First-principles data

We ran WC on Co6NiPt in #187 ([11-20] axis strained uniaxially by +2%) and found that its density of states within about 0.2 eV of the Fermi energy is 0.689 states/eV per atom, its spin polarization P close to the Fermi level is -49.69 % and its largest local magnetic moment (spin contribution) is 1.740 μB.
When INbP in #187 (at 2 gigapascals) is calculated with optB88-vdW, the density of states within about 0.2 eV of the Fermi energy is 0.608 states/eV per atom.
We ran DFT (PBEsol) on B2 MgAg in Pm-3m and found that its density of states within about 0.2 eV of the Fermi energy is 0.285 states/eV per atom, its average electron speed at the Fermi level is 12.86 10⁵ m/s, its polycrystalline shear modulus in the Voigt-Reuss-Hill approximation is 30.90 GPa, its E_Hill is 81.28 GPa, its c11 is 89.73 GPa and its c12 is 65.19 GPa. In the lab, it shows a C11 of 84 GPa (B2, single crystal, 298 K) and a C12 of 56 GPa (B2, single crystal, 298 K).
When cubic BiFeO3 is calculated with PW91, the density of states within about 0.2 eV of the Fermi energy is 0.546 states/eV per atom, the spin polarization P close to the Fermi level is -63.72 % and the largest local magnetic moment (spin contribution) is 2.383 μB. In experiments on BiFeO3 (R3c), the ordered moment is 3.9 μB (for Fe, give or take 0.2, including the spin that spreads onto neighbouring oxygen, at 5 K, by inelastic neutron scattering, on a single crystal).
We ran DFT (PBEsol) on α-CoI2 in #164 (remark: not the ground state) and found that its density of states within about 0.2 eV of the Fermi energy is 2.103 states/eV per atom, its average electron speed at the Fermi level is 0.734 10⁵ m/s, its spin polarization P close to the Fermi level is -68.17 % and its largest local magnetic moment (spin contribution) is 2.185 μB.
When AlSc2 in #194 (in the unit cell of Sc2In) is calculated with DFT (PBE), the density of states within about 0.2 eV of the Fermi energy is 1.279 states/eV per atom.
We ran PW91 on Hf2MoN5Ti2 in #107 and found that its density of states within about 0.2 eV of the Fermi energy is 0.415 states/eV per atom.
We ran DFT (PBEsol) on hexagonal close-packed Y and found that its density of states within about 0.2 eV of the Fermi energy is 1.942 states/eV per atom and its average electron speed at the Fermi level is 2.775 10⁵ m/s.
We ran DFT (PBEsol) on Rh6TaW in #123 and found that its density of states within about 0.2 eV of the Fermi energy is 0.561 states/eV per atom.
We ran DFT (PBE) on NiCoIn in P63/mmc (at 4 GPa) and found that its density of states within about 0.2 eV of the Fermi energy is 1.210 states/eV per atom and its spin polarization P close to the Fermi level is -45.62 %.
We ran DFT (r2SCAN) on HfSi2Ti in #11 (biaxially strained by -1.2% in the (001) plane) and found that its density of states within about 0.2 eV of the Fermi energy is 0.253 states/eV per atom, its energy relative to the unstrained structure is 4.595 meV/atom and its mean in-plane stress σ∥ (positive = tensile) is -3.684 GPa.
When FePtSb in #189 (at 4 gigapascals) is calculated with vdW-DF, the density of states within about 0.2 eV of the Fermi energy is 1.110 states/eV per atom, the spin polarization P close to the Fermi level is -57.94 % and the largest local magnetic moment (spin contribution) is 2.613 μB.
We ran DFT (PBEsol) on BaCuO4Sn in #107 (at 8 gigapascals) (remark: doubtful) and found that its density of states within about 0.2 eV of the Fermi energy is 0.140 states/eV per atom.
When N2NbTi in #123 (biaxially strained by +2.4% in the (110) plane) is calculated with rSCAN, the density of states within about 0.2 eV of the Fermi energy is 0.502 states/eV per atom and the average electron speed at the Fermi level is 7.115 10⁵ m/s.
We ran r2SCAN+rVV10 on N3Nb5V in #8 (biaxially strained by -1.5% in the (001) plane) and found that its density of states within about 0.2 eV of the Fermi energy is 0.408 states/eV per atom.
We ran DFT (PBE) on CHfTi in #160 (under biaxial strain of +1.5% in the (10-10) plane, other dimensions fixed) and found that its density of states within about 0.2 eV of the Fermi energy is 0.639 states/eV per atom, its average electron speed at the Fermi level is 3.056 10⁵ m/s, its energy relative to the unstrained structure is 6.757 meV/atom and its mean in-plane stress σ∥ (positive = tensile) is 4.568 GPa.